## monoclinic YAu3O3 [P2_1/m]
r2SCAN results
atomic volume: 14.8 A^3/atom

## orthorhombic TiCu3Si3 [Cmcm]
r2SCAN results
atomic volume: 12.7 A^3/atom

## Ba2Al2Se5 [C2/c]
r2SCAN+rVV10 results
atomic volume: 30.0 A^3/atom

## orthorhombic HfFeP [Pnma]
PBEsol results
atomic volume: 13.2 A^3/atom

## MoO2 [Pnma], no spin
r2SCAN results
atomic volume: 11.3 A^3/atom
lab value: MoO2 (P21/c): volume 10.96 Å³/atom (diffraction)

## monoclinic LiLuScTaO6 [Pm]
r2SCAN results
atomic volume: 12.2 A^3/atom

## trigonal SnMoN [P-3]
r2SCAN+rVV10 results
atomic volume: 19.4 A^3/atom

## Cs2LaF5 [Pnma]
PBE0 results
atomic volume: 22.3 A^3/atom

## monoclinic ScZr3N5 [Cm]
r2SCAN results
atomic volume: 13.1 A^3/atom

## rhombohedral CsRbK4P2 [R-3m]
LAK results
atomic volume: 32.1 A^3/atom

## eta-TiNi3
r2SCAN results
atomic volume: 11.4 A^3/atom
lab value: volume 11.67 Å³/atom (diffraction)

## monoclinic Fe2ScSbS5 [C2/m]
r2SCAN+rVV10 results
atomic volume: 20.9 A^3/atom

## monoclinic SrCe5Ni3 [P2_1/m]
r2SCAN results
atomic volume: 24.6 A^3/atom

## monoclinic CuScF6 [Cm]
r2SCAN+U results
atomic volume: 17.6 A^3/atom

## PdGaAl [R-3m]
r2SCAN results
atomic volume: 17.1 A^3/atom

## orthorhombic BaFeAs2 [Imm2]
r2SCAN results
atomic volume: 24.5 A^3/atom

## trigonal Ge3MoN3 [P-3m1]
r2SCAN results
atomic volume: 13.3 A^3/atom

## tetragonal AgZn2InS4 [I-42m]
r2SCAN results
atomic volume: 21.9 A^3/atom

## orthorhombic AlTaWO7 [Pnna]
r2SCAN+rVV10 results
atomic volume: 10.6 A^3/atom

## Cu3AgPO2 [P3m1]
r2SCAN+rVV10 results
atomic volume: 12.3 A^3/atom

## orthorhombic Ni3GeS5 [Pmn2_1]
r2SCAN+rVV10 results
atomic volume: 16.6 A^3/atom

## monoclinic Ga2Te3 (digallium tritelluride) [P2_1/c]
r2SCAN results
atomic volume: 34.7 A^3/atom

## trigonal ScSn2Bi3 [P3m1]
r2SCAN+rVV10 results
atomic volume: 32.6 A^3/atom

## NiGe3 [P-3m1]
r2SCAN results
atomic volume: 18.2 A^3/atom

## orthorhombic Ca3Sn [Pnma]
r2SCAN results
atomic volume: 31.8 A^3/atom

## monoclinic Sr3Nb2CS4 [P2/m]
r2SCAN results
atomic volume: 22.8 A^3/atom

## InGaV2O6 [C2/m]
r2SCAN+U results
atomic volume: 11.6 A^3/atom

## tetragonal MoPd5Te [P4/mmm]
r2SCAN results
atomic volume: 17.3 A^3/atom

## monoclinic FeRhO2(SO4) [P2_1/m]
r2SCAN+U+rVV10 results
atomic volume: 10.7 A^3/atom

## orthorhombic Cr2CuAs2 [Immm]
r2SCAN+rVV10 results
atomic volume: 15.4 A^3/atom

## monoclinic NaWSi2 [P2_1/m]
r2SCAN results
atomic volume: 20.0 A^3/atom

## hexagonal La3ScAs4 [P6_3/mmc]
r2SCAN+rVV10 results
atomic volume: 27.3 A^3/atom